[DFT (PBEsol)] tetragonal Mn3Co3GaPb [P4mm]: atomic volume = 13.0 Å3/atom
[PET-OMAD-S (machine-learned potential)] Zr2Si3C3Sn2 [P3m1], at 4 GPa: atomic volume = 15.6 Å3/atom
[r2SCAN meta-GGA] cubic Pt [Fm-3m]: atomic volume = 15.3 Å3/atom; vs experiment: volume = 15.09 Å³/atom (diffraction)
[r2SCAN meta-GGA] La2Lu2N3F3 [Pm], +2% biaxial strain in the (001) plane: atomic volume = 16.1 Å3/atom
[PET-OMat-S (machine-learned potential)] tetragonal La2S2Te [I4/mmm], at 4 GPa: atomic volume = 28.0 Å3/atom
[PET-OMAD-S (machine-learned potential)] GaSc4N5 [R-3m]: atomic volume = 10.8 Å3/atom
[PET-OMat-S (machine-learned potential)] half-Heusler AuMnSb (remark: not the ground state): atomic volume = 22.5 Å3/atom; vs experiment: volume = 21.58 Å³/atom (diffraction)
[PET-MAD-S 1.6+D3(BJ) (machine-learned potential)] tetragonal WSe3 [P4/ncc], -1.5% biaxial strain in the (001) plane (remark: doubtful: it relaxed to a cell whose proportions differ from the given one's by over 8%): atomic volume = 27.1 Å3/atom
[PET-MAD-S 1.6 (machine-learned potential)] fcc Ag, at 4.5 GPa: atomic volume = 16.6 Å3/atom; vs experiment: Ag (Fm-3m) at ambient pressure: volume = 17.06 Å³/atom (diffraction)
[DFT (PBEsol)] rhombohedral ordered Sc0.75In0.25N [R-3m], -4.5% uniaxial strain along [0001]: atomic volume = 11.2 Å3/atom
[PET-MAD-S 1.6 (machine-learned potential)] cubic BaSrTiSnO6 [F-43m], -4.5% biaxial strain in the (001) plane: atomic volume = 12.3 Å3/atom
[PET-MAD-S 1.6+D3(BJ) (machine-learned potential)] monoclinic Hf3ZrS6Se2 [Pm]: atomic volume = 23.2 Å3/atom